Computed values

[DFT (r2SCAN)] Ta3W3Mo2 in Cmm2, orthorhombic: volume = 16.5 Å³ per atom
[mBEEF] Nb2VW3 in P4/mmm, tetragonal: density of states within about 0.2 eV of the Fermi level = 0.689 states/eV per atom
[DFT (r2SCAN)] C2H8CoN2O4Te2 in P2_1/c, monoclinic, external pressure of 8 GPa (remark: doubtful): hole mass (harmonic mean over directions) = 0.611 m_e
[WC] TiFe2In in P4/mmm, spins up-up-down-down: density of states within about 0.4 eV of the Fermi level = 1.111 states/eV per atom, largest spin moment on one atom = 0.492 μB
[HSE12s] alpha-Sn: theoretical band gap = 0.00 eV; vs measured: band gap = 0.0 eV (α, 0 K)
[hybrid DFT (HSE06)] GeSb4S7 in P-3m1, +0.75% biaxial strain in the (0001) plane (remark: doubtful): hole mass (harmonic mean over directions) = 0.517 m_e
[MVS] S7O6F30 in R-3: electron effective mass = 2.62 electron masses
[v2-sregTM] Y2CoCu in P4/mmm (remark: not the ground state): density of states within about 0.2 eV of the Fermi level = 0.679 states/eV per atom, mean Fermi velocity = 4.830 10⁵ m/s, spin polarisation near the Fermi level = 7.37 %, largest spin moment on one atom = 1.249 μB
[DFT (r2SCAN)] In4AlP4Sb in Imm2, orthorhombic, (001)-plane biaxial strain: +3%: volume = 26.9 Å³ per atom
[CAM-B3LYP] CsCuO in I4/mmm, tetragonal: volume = 25.4 Å³ per atom; vs measured: CsCuO (Ama2): volume = 25.60 Å³/atom (diffraction)
[PET-OMat-S (machine-learned potential)] Ag2Co5Cu in Cmmm, orthorhombic: volume = 12.8 Å³ per atom
[GLLB-SC] CuCd2GaS4 in I-42m, tetragonal, under uniaxial strain of -0.5% in the [001] direction: theoretical smallest direct gap = 2.033 eV
[PET-OMat-S (machine-learned potential)] FeCoNi2 in Imm2, orthorhombic: formation energy = -0.02 eV per atom
[PET-OMAD-S (machine-learned potential)] Ta2Nb2VN5 in P-6m2, hexagonal, (0001)-plane biaxial strain: +3%: volume = 10.7 Å³ per atom
[hybrid DFT (HSE06)] Sn3Si2 in R-3m, rhombohedral, external pressure of 2 GPa (remark: doubtful): theoretical smallest direct gap = 0.262 eV
[PET-OMat-S (machine-learned potential)] Al3Sc2In2N7 in I4/mmm, tetragonal: bulk modulus = 185 GPa
[DFT-PBEsol] RhCo3 in P-6m2, hexagonal, under uniaxial strain of -1% in the [0001] direction: density of states within about 0.2 eV of the Fermi level = 1.140 states/eV per atom, mean Fermi velocity = 2.836 10⁵ m/s, spin polarisation near the Fermi level = -18.58 %, largest spin moment on one atom = 1.710 μB, energy relative to the unstrained cell = 1.445 meV/atom, uniaxial stress, positive in tension = -3.855 GPa
[hybrid DFT (HSE06)] Bi2WO6 in C2/m, monoclinic: theoretical band gap = 3.00 eV
[M06-2X] chalcostibite CuSbS2 in Pnma, -2.4% uniaxial strain along [010]: theoretical band gap = 4.42 eV; vs measured: unstrained CuSbS2 (Pnma): band gap = 1.5 eV (approximate)
[DFT (r2SCAN)] RbAg3I6 in Cmmm, orthorhombic, external pressure of 6 GPa: density of states within about 0.2 eV of the Fermi level = 0.488 states/eV per atom
[optB86b-vdW] Ta3RhFe2Al3 in P-62m, on the lattice of Hf3RhFe2Al3: density of states within about 0.2 eV of the Fermi level = 0.576 states/eV per atom, spin polarisation near the Fermi level = 9.77 %, largest spin moment on one atom = 0.467 μB
[hybrid DFT (HSE06)] Ag2CrSe2F in Pmmn, orthorhombic, (010)-layered antiferromagnetic order: theoretical smallest direct gap = 0.595 eV, largest spin moment on one atom = 3.101 μB
[SevenNet-l3i5 (machine-learned potential)] RbKNaSb in P63mc: volume = 40.2 Å³ per atom
[hybrid DFT (HSE06)] SrCa4MgS6 in C2/m, monoclinic: formation energy = -2.14 eV per atom